When Cu2In (P63/mmc) is measured, the formation enthalpy is -24 kJ/mol, or -0.0829 eV/atom (η).
Task: estimate the DFT (PBE) result for eta-Cu2In.
Answer: ΔE_f 0.08 eV per atom

Q: What does DFT (PBEsol) give for Hf1 Nb1 Si4 (space group F222) (remark: doubtful: it includes the strain energy of another functional's geometry)?
A: The ΔE_f is -0.62 eV per atom.

Q: What does PBE+D3(BJ) give for Mo1 S1 Se1 (space group P-6m2)?
A: The ΔE_f is -0.83 eV per atom.

As measured, Fe1 Pt3 (Pm-3m) has a formation enthalpy of -82.78 kJ/mol (high-temperature direct synthesis calorimetry).
Q: What does DFT (PBEsol) give for Fe1 Pt3 (space group C2/m) (remark: not the ground state)?
A: The ΔE_f is -0.12 eV per atom.

Task: estimate the SevenNet-0 (machine-learned potential) result for Cd3 Ge1 In2 O8 (space group Cm).
Answer: ΔE_f -1.36 eV per atom

Q: What does SCAN give for Hg1 Os4 Pb1 (space group P-6m2) (remark: doubtful: it includes the strain energy of another functional's geometry)?
A: The ΔE_f is 1.44 eV per atom.

Task: estimate the DFT (PBEsol) result for Mo3N2 (space group R3m).
Answer: ΔE_f -0.37 eV per atom

Task: estimate the DFT (PBEsol) result for Al2 Ir1 Nb1 (space group I-4m2).
Answer: ΔE_f -0.47 eV per atom

Task: estimate the DFT (PBEsol) result for post-perovskite CaPtO3.
Answer: ΔE_f -1.68 eV per atom

Q: What does PBEsol+D3 give for Ca2 Cd1 I2 Mg1 N2 (space group Cmm2)?
A: The ΔE_f is -0.95 eV per atom.

Q: What does PET-OMat-S (machine-learned potential) give for N3 Ti1 Zr2 (space group C2/m) (ordered C2/m structure with 50% unlike-atom pairs)?
A: The ΔE_f is -1.76 eV per atom.

Q: What does r2SCAN meta-GGA give for Ti4C3Si (space group P63/mmc)?
A: The ΔE_f is -1.00 eV per atom.

Q: What does rev-vdW-DF2 give for Zr2Si3C4Ge (space group P3m1)?
A: The ΔE_f is -0.10 eV per atom.

Task: estimate the DFT-LDA result for MgSiP2 (space group Pna21).
Answer: ΔE_f -0.43 eV per atom

Q: What does DFT (PBEsol) give for Hf1 O6 Sn1 Sr2 (space group Fm-3m)?
A: The ΔE_f is -2.91 eV per atom.

Q: What does r2SCAN meta-GGA give for Cu2 O1 Se1 (space group P3m1) (remark: doubtful: it includes the strain energy of another functional's geometry)?
A: The ΔE_f is -0.21 eV per atom.